Calculated properties

Calculations on RuCu3 intermetallic in No. 12 with PET-OMat-S (machine-learned potential) yield a G_Hill of 60.95 GPa, a Young's modulus E in the Hill approximation of 163.4 GPa, a ν_VRH of 0.340, a polycrystalline P-wave velocity of 5.098 km s⁻¹, a transverse elastic wave velocity in the polycrystal of 2.507 km s⁻¹ and a Debye temperature from elastic wave velocities of 361.3 K.

Calculations on SrZrPt4 in F-43m (+0.75% biaxial strain in the (110) plane) with DFT-PBEsol yield a density of 14.51 g/cm^3, a mean nearest-neighbor separation of 2.815 Å, a shortest Pt–X distance (X in the first shell) of 2.659 Å, a longest Pt bond length in the first coordination shell of 2.707 Å and a strain perpendicular to the (110) plane of -0.805 %.

Calculations on titanium platinum nickel germanide (Ti4Pt3NiGe4) in No. 160 (+1.5% (0001) biaxial strain) with PET-OMat-S (machine-learned potential) yield a mean atomic volume of 17.6 Å³ per atom.

Calculations on Y2Sr2CP2 in No. 187 (uniaxial strain ε = -1.5% along [1-100]) with DFT-PBEsol yield a mean lateral strain ε_lat of 0.564 %.

Measurements on Fe3Sn (P63/mmc) find a net moment of 1.7 μB/atom (at 2 K, by SQUID magnetometry, on a single crystal). With DFT-PBEsol, we obtain for Fe3Sn intermetallic in No. 225 (AFM stacking of FM (110) layers) a net magnetization of 0.00 μ_B/atom.

Calculations on zinc tin oxide (Zn2Sn3O8) in No. 12 with DFT-PBEsol yield a m_e* of 0.23 m_0.

When unstrained La2O3 (P-3m1) is measured, the electronic permittivity is 4 (from refractive index squared). When unstrained La2O3 (phase not stated) is measured, the refractive index is 1.88 (at 525 nm, approximate, for 500-550 nm). Calculations on lanthanum oxide (La2O3) in No. 191 (+1% (0001) biaxial strain) with DFT (LDA) yield an orientationally averaged electronic relative permittivity ε_r,∞ of 3.693 and a long-wavelength refractive index n_∞ averaged over polarisation directions of 1.922.

In the lab, unstrained TiO2 (anatase, I41/amd) shows an electron mass of 1 m_e (single crystal). Calculations on TiO2 in Fm-3m (on the lattice of ZrO2) with DFT-PBEsol yield a m_e* of 0.89 m_0.

Calculations on ordered Ba0.5Ca0.5Si2 in No. 10 (in the BaSrSi4 lattice) with DFT-PBE yield a N(E) within ~0.2 eV of E_F of 0.220 states/eV per atom.

With PET-OMAD-S (machine-learned potential), we obtain for indium gallium scandium nitride (InGa5Sc2N8) in No. 111 (uniaxial strain ε = +1% along [001]) a mean atomic volume of 12.6 Å³ per atom.

Calculations on scandium gallium aluminum nitride (Sc2GaAlN4) in No. 156 (in the In2GaAlN4 lattice) with DFT-PBE yield a calculated E_gap of 2.34 eV.

With DFT (r2SCAN), we obtain for Cd4SSe2Te in No. 6 a length of lattice vector a of 7.132 Å, a unit cell dimension b of 4.369 Å, a c-axis lattice parameter of 7.571 Å, a density of 5.401 g/cm^3, a mean nearest-neighbor separation of 2.625 Å and an angle between the a and c axes of the conventional cell of 90.00 deg.

Calculations on AsNbO4 in No. 33 with DFT-PBEsol yield a calculated direct band gap of 2.909 eV.

Calculations on Mn3S2Se in No. 119 (-3.6% (001) biaxial strain) with PET-OMat-S (machine-learned potential) (remark: not the ground state) yield an energy relative to the unstrained structure of 9.276 meV atom⁻¹ and a half-trace of the in-plane stress tensor (compression negative) of -1.661 GPa.

Calculations on nickel silicide (NiSi2) in No. 164 (in the NiAl2 lattice) with DFT-PBEsol yield a mean nearest-neighbor separation of 2.458 Å and an average distance from the Si site to its 3 nearest neighbors of 2.458 Å.

With DFT-PBE, we obtain for erbium nickel phosphide (ErNiP) in No. 194 an E_form of -1.23 eV per atom.